Simulation summary

| Formula | Space group | Case | experimental value | Method | Remark | Result |
|---|---|---|---|---|---|---|
| Cs2CaZn2S4 | C2/m | - | - | r²SCAN | doubtful | hole effective mass m_h* harmonically averaged over directions 0.886 m₀ |
| Zn4InAlO7 | P63/mmc | -0.8% uniaxial strain along [1-100] | - | GGA-PBEsol | - | average volume per atom 11.5 Å3/atom |
| rhombohedral In₂PtGeO₆ | #146 | +1.2% uniaxial strain along [0001] | - | MACE-MPA-0 (machine-learned potential) | - | average volume per atom 12.3 Å3/atom |
| orthorhombic Zr₂B₃ | #63 | -1% uniaxial strain along [001] | - | r²SCAN | - | calculated VBM–CBM gap 0.00 eV |
| tetragonal MoNb₅Si₂ | #115 | on the lattice of V5MoSi2 | - | GGA-PBEsol | - | calculated VBM–CBM gap 0.00 eV |
| monoclinic PdSBr | #12 | +3% biaxial strain in the (001) plane, other dimensions held | - | vdW-DF-cx | - | energy difference ΔE with respect to the unstrained lattice 11.63 meV per atom; ⟨σ_∥⟩ (tension positive) 2.575 GPa |
| tetragonal NbO | #129 | - | NbO (Pm-3m): volume 12.44 Å³/atom (diffraction) | SevenNet-0 (machine-learned potential) | - | average volume per atom 11.4 Å3/atom |
| Ga2AsSb | P3m1 | on the lattice of Ga2PSb | unstrained GaAs0.5Sb0.5 (alloy, F-43m): band gap 0.81 eV | HSE | - | calculated minimum direct energy gap 0.166 eV |
| trigonal V₆O | #162 | on the lattice of Fe6O | - | r²SCAN+SOC | - | DOS near E_F (about ±0.2 eV) 1.275 states/eV per atom |
| tetragonal Bi₈PdZnRh₂ | #139 | - | - | HSE03 | - | DOS near E_F (about ±0.4 eV) 0.308 states/eV per atom |
| K3InH2F4 | C2/m | - | - | r²SCAN+rVV10 | doubtful | conduction-band effective mass 1.56 m₀ |
| tetragonal Ni₂RhW | #123 | on the lattice of TaRhNi2 | - | HSE | - | DOS near E_F (about ±0.2 eV) 0.431 states/eV per atom; spin polarization P close to the Fermi level 71.93 %; Hill-averaged shear modulus G_H 69.14 GPa; isotropic Young's modulus in the Voigt–Reuss–Hill (VRH) scheme 187.8 GPa; elastic modulus C11 317.0 GPa; elastic modulus C12 181.4 GPa |